DFT results

- Ti6NbN7 (space group R-3m): PBE lattice constant a 3.015 Å, lattice constant c 52.03 Å, density 5.814 g/cm³, mean distance to the nearest neighbour 2.129 Å, shortest distance from N to its first shell of neighbours 2.112 Å, longest distance from N to its first shell of neighbours 2.207 Å
- Sc₃Li₂NaN₃Cl₃ (space group Cm, no. 8), +2.4% biaxial strain in the (010) plane: r2SCAN+rVV10 energy relative to the unstrained cell 7.231 meV/atom, mean in-plane stress, positive in tension 3.128 GPa
- ordered HgS₀.₅Te₀.₅ (space group P3m1, no. 156), -0.5% biaxial strain in the (0001) plane: Stillinger-Weber (force field) lowest optical phonon at the zone centre (negative if imaginary) 45.09 cm⁻¹
- ZrSnO4 (space group C2), +1% biaxial strain in the (001) plane: r2SCAN energy relative to the unstrained cell -0.038 meV/atom, mean in-plane stress, positive in tension 0.198 GPa
- CoFe (space group Pm3̄m, no. 221), on the lattice of FePd: PBE (remark: doubtful) density of states within about 0.2 eV of the Fermi level 0.545 states/eV per atom, spin polarisation near the Fermi level -39.19 %
- Cu₂NiPt (space group R3m, no. 160): PBEsol net magnetic moment 0.11 μB/atom
- tetragonal SnSrO₃, +2.25% uniaxial strain along [001]: PBEsol (remark: doubtful) hole mass (harmonic mean over directions) 1.603 m_e
- TiZr4N5 (space group Immm): PBEsol formation energy -1.93 eV/atom
- SnRb₂F₆ (space group P3̄m1, no. 164): PBE (remark: without LO-TO splitting) highest zone-center phonon frequency 523 cm-1
- wurtzite BeTe (space group P63mc), +0.75% biaxial strain in the (0001) plane: PBE strain normal to the (0001) plane -0.231 %
- LaPd3Se4 (space group Pm-3n), -0.75% biaxial strain in the (110) plane: PET-MAD-S 1.6 (machine-learned potential) volume 21.9 Å³/atom
- BeDyFe12 (space group Fm-3c): PBE lattice constant a 11.30 Å
- B1 NaH, -1.5% biaxial strain in the (001) plane: PBEsol (remark: without LO-TO splitting) highest zone-center phonon frequency 572 cm-1; vs observed: unstrained NaH (Fm-3m): highest zone-centre phonon = 500.3 cm⁻¹ (powder, zone-centre TO phonon)
- RbCs₂F₃ (space group I4/mmm, no. 139), +1.2% biaxial strain in the (110) plane: MACE-MPA-0 (machine-learned potential) volume 27.2 Å³/atom
- MoWSTe₃ (space group P3̄m1, no. 164): LDA (remark: doubtful: it includes the strain energy of another functional's geometry) formation energy -0.29 eV/atom
- PtCu3 (space group Pm-3m): r2SCAN (remark: doubtful) mean Fermi velocity 5.682 10⁵ m/s
- Na2TiCl6 (space group Fm-3m): LDA formation energy -1.81 eV/atom
- Sc₂SbFeO₆ (space group Cm, no. 8): PBE net magnetic moment 0.50 μB/atom
- Co₂Rb₃O₄ (space group Cmcm, no. 63): r2SCAN net magnetic moment 0.33 μB/atom
- Cr₂Sc₅B₂C₅ (space group Cmmm, no. 65): PBE largest spin moment on one atom 0.000 μB
- YNbO4 (space group P21), -0.8% biaxial strain in the (100) plane: PBEsol volume 11.6 Å³/atom; vs observed: unstrained YNbO4 (C2/c): volume = 12.36 Å³/atom (diffraction)
- PbGe4Se3Te2 (space group R3m): PET-OMAD-S (machine-learned potential) bulk modulus 39 GPa
- PtMnTe₂ (space group P3̄m1, no. 164), +0.75% uniaxial strain along [11-20]: PBE net magnetic moment 0.00 μB/atom
- In₂Bi₂Se₃Te₃ (space group Cm, no. 8): PET-OMat-S+D3(BJ) (machine-learned potential) formation energy -0.24 eV/atom